Simulation summary

## MgNb₂O₆ (magnesium metaniobate) [No. 136]
r²SCAN+rVV10 results
formation energy: -3.00 eV/atom
experiment: MgNb2O6 (Pbcn): formation enthalpy = -2576 kJ/mol (powder, DSC heat of reaction of MgO with Nb2O5)